trigonal C2Si (P-3m1, #164), +0.5% biaxial strain in the (0001) plane by PBEsol => (0001) out-of-plane strain -0.131 %
cubic GeSiTa6 (Pm-3, #200), +2% biaxial strain in the (001) plane, other dimensions held by r²SCAN => ⟨d_NN⟩ 2.653 angstrom, shortest Ge–neighbor distance in the first coordination shell 2.887 angstrom, longest Ge–X distance (X = first-shell neighbor) 2.924 angstrom
CeMo2CSi2 (P4/mmm), +1% biaxial strain in the (110) plane by PBE (remark: doubtful) => density of states N(E) averaged over approximately E_F ± 0.2 eV 0.826 states/eV per atom
rhombohedral Cd5SSe4 (R3m, #160), +3% biaxial strain in the (001) plane by PBEsol => (001) out-of-plane strain -2.645 %
orthorhombic Cd3PbS4 (Amm2, #38) by AM05 => calculated smallest direct gap 1.703 eV
antiperovskite CMgNi3 by PBE => Hill-averaged Poisson ratio 0.353, longitudinal sound velocity v_l (polycrystalline) 6.377 km s⁻¹, polycrystalline transverse sound velocity 3.042 km s⁻¹, θ_D from elastic constants 456.2 K [expt.: Debye temperature 287 K (cubic antiperovskite, ceramic, calorimetric, specific heat at 8 T)]
trigonal GaInSb2 (P3m1, #156) by LDA (remark: doubtful) => G_Hill 24.09 GPa, Young's modulus E in the Hill approximation 62.20 GPa, C11 81.89 GPa, C12 37.31 GPa, C13 26.17 GPa, C33 103.4 GPa
monoclinic Ge3Se4Sn (Pm, #6) by HSE06@PBE => calculated smallest direct gap 1.325 eV
WO3 (P4/nmm), -3% biaxial strain in the (001) plane by SevenNet-0 (machine-learned potential) => average volume per atom 14.1 Å³/atom [expt.: unstrained WO3 (P4/nmm): volume 13.83 Å³/atom (diffraction)]
monoclinic AgAl (C2/m, #12), +0.5% biaxial strain in the (100) plane by PBE => calculated energy band gap 0.00 eV
tetragonal C2In2Na3Zr3 (P-4m2, #115) by MACE-MPA-0 (machine-learned potential) => average volume per atom 20.2 Å³/atom
Si5Ge3Sn2 (R3m), +1.5% biaxial strain in the (0001) plane by PBE => a-axis lattice constant 4.152 angstrom, unit-cell edge length c 49.94 angstrom, density 3.981 g/cm^3, ⟨d_NN⟩ 2.462 angstrom, shortest Sn–neighbor distance in the first coordination shell 2.573 angstrom, longest Sn–X distance (X = first-shell neighbor) 2.684 angstrom
orthorhombic Ag2Mg (Immm, #71), -2.25% uniaxial strain along [001] by EAM (force field) (remark: doubtful: it relaxed to a cell whose proportions differ from the given one's by over 8%) => average volume per atom 18.5 Å³/atom
Al2NP (P-4m2) by r²SCAN => effective mass of electrons 0.34 mₑ
rhombohedral LiNaSe6Ta2 (R3, #146) by PBE => density 6.056 g/cm^3, ⟨d_NN⟩ 2.528 angstrom, a-axis lattice constant 6.835 angstrom, unit-cell edge length c 17.60 angstrom, average distance from the Se site to the atoms in its nearest-neighbour shell 2.677 angstrom
tetragonal Ca2LaN4Ta (I-4m2, #119) by WC => calculated energy band gap 0.00 eV
BaHfS3 (P63/mmc) by PBEsol (remark: doubtful: the gap is so narrow that the bands may be crossed or inverted) => calculated energy band gap 0.08 eV
trigonal La2O6ScY (P3m1, #156) by PBE => direction-averaged hole mass m_h (harmonic mean) 2.685 mₑ
Chevrel-phase LiMo6Se8 (R-3) by GFN1-xTB (tight binding) => density of states N(E) averaged over approximately E_F ± 0.4 eV 0.762 states/eV per atom
rhombohedral AlAs4In6Sb3 (R3m, #160), +1% biaxial strain in the (0001) plane by PBE => (0001) out-of-plane strain -0.552 %
orthorhombic Hf2MgO5 (Cmcm, #63), at 5 GPa by HSE06 => calculated energy band gap 6.67 eV
defect chalcopyrite Al2HgSe4 by PBEsol => average volume per atom 25.3 Å³/atom [expt.: volume 24.99 Å³/atom (diffraction)]
GaS, atomically thin sheet, +2.4% biaxial strain in its plane by r²SCAN+D4 => ionization energy 6.29 eV
wurtzite AlN (P63mc), +3.6% uniaxial strain along [11-20] by PBE => lowest q = 0 optical phonon frequency ν_opt (minus sign if imaginary) 236.5 1/cm, average high-frequency dielectric constant 4.592, direction-averaged n(0) 2.143 [expt.: unstrained AlN (P63mc): electronic permittivity 4.6, refractive index 2.15 (at 413.3 nm)]
rhombohedral HgPbS2 (R-3m, #166), at 1 GPa by PBEsol => average volume per atom 22.6 Å³/atom
monoclinic CGeSi3 (Cm, #8), +1% biaxial strain in the (001) plane by PBEsol => a-axis lattice constant 18.76 angstrom, cell parameter along the b axis 3.582 angstrom, unit-cell edge length c 5.061 angstrom, density 3.430 g/cm^3, ⟨d_NN⟩ 2.073 angstrom, shortest Si–neighbor distance in the first coordination shell 1.898 angstrom
orthorhombic Co7Fe3Mn2 (Fmmm, #69) by PBEsol (remark: doubtful) => formation energy 0.03 eV atom⁻¹
trigonal CdSe2Zn (P3m1, #156) by PBEsol => average volume per atom 25.1 Å³/atom
Ba2ZrSnO6 (Fm-3m) by HSE06@PBE => calculated energy band gap 6.06 eV [expt.: BaZr0.5Sn0.5O3 (alloy, Pm-3m): band gap 4.2 eV (UV-vis diffuse reflectance at room temperature)]
tetragonal AuNa4Tl3 (P-4m2, #115) by PET-OMAD-S (machine-learned potential) => C44 20.84 GPa
tetragonal K2NbO6Ta (P4/mmm, #123), +4.5% uniaxial strain along [100] by r²SCAN+SOC => calculated smallest direct gap 2.287 eV
B1 ClLi, +1.6% biaxial strain in the (110) plane by rSCAN => effective mass of electrons 0.47 mₑ